[r2SCAN+rVV10] ZnBr2 (R-3m): bulk modulus = 26 GPa
[r2SCAN+rVV10] KMnHS (Cc): calculated band gap = 2.44 eV
[PBE] K3NaCr2O8 (P-3m1): net moment = 0.00 μB/atom
[HSE06] KPbF3 (Cmcm): calculated band gap = 4.72 eV
[PBE] GdGaAl (P63/mmc): energy of formation = -0.58 eV/atom
[optB86b-vdW] KZnSb (P63/mmc): volume = 30.7 Å³/atom; vs experiment: volume = 31.24 Å³/atom (diffraction)
[r²SCAN] BaRhPd4As3 (Cmcm): calculated band gap = 0.00 eV
[HSEsol] Tl2Ge2Se5 (C2/c): volume = 28.9 Å³/atom; vs experiment: volume = 29.15 Å³/atom (diffraction)
[r²SCAN] Mn4FeCo2 (I4/mmm): energy of formation = -0.14 eV/atom
[r²SCAN] YHfCu2In (P42/mnm): volume = 19.1 Å³/atom
[HSEsol] NaAgSnTe2 (P4/nmm): net moment = 0.00 μB/atom
[r2SCAN+rVV10] lanthanum(III) sulfide (Cmc21): net moment = 0.00 μB/atom